DFT results

## monoclinic Ni$_{4}$Co$_{2}$AuIn$_{3}$ in Pm, -0.75% biaxial strain in the (001) plane
SevenNet-l3i5 (machine-learned potential) results
volume: 15.7 Å³/atom

## triclinic PtS$_{2}$Cl$_{6}$ in P$\bar{1}$, at 1 GPa
r2SCAN+D3(BJ) results
lattice constant a: 4.890 Å
lattice constant b: 5.833 Å
lattice constant c: 7.835 Å
density: 3.711 g/cm³
mean distance to the nearest neighbour: 2.111 Å
shortest distance from Pt to its first shell of neighbours: 2.262 Å
measured: PtS2Cl6 (P-1): a = 4.339, b = 6.821, c = 8.174 Å (on the paper's own axes)

## cubic Pd$_{3}$CuO in Pm$\bar{3}$m
PBEsol+SOC results
density of states within about 0.2 eV of the Fermi level: 0.535 states/eV per atom

## orthorhombic Nb$_{2}$Ru$_{3}$IrCo$_{2}$ in Pmm2, at 5 GPa
PBEsol results
density of states within about 0.2 eV of the Fermi level: 0.948 states/eV per atom

## tetragonal Cu$_{3}$AsTe$_{4}$ in I$\bar{4}$2m
PET-MAD-S 1.6 (machine-learned potential) results
bulk modulus: 53 GPa

## CrB-type tantalum monoboride, +0.5% biaxial strain in the (001) plane
r²SCAN results
density of states within about 0.2 eV of the Fermi level: 0.201 states/eV per atom
mean Fermi velocity: 6.883 10⁵ m/s
energy relative to the unstrained cell: 1.043 meV/atom
mean in-plane stress, positive in tension: 3.087 GPa

## bcc columbium, +3.6% shear strain between [110] and [001]
PBEsol results
remark: doubtful: the k-mesh, or the interpolation on it, may be too coarse
energy relative to the unstrained cell: 1.379 meV/atom
shear stress: 0.670 GPa

## tetragonal Pb$_{3}$SnSe$_{2}$Te$_{2}$ in P4/mmm, +1.5% uniaxial strain along [110], other dimensions held
MS1 results
energy relative to the unstrained cell: 2.434 meV/atom
uniaxial stress, positive in tension: 1.688 GPa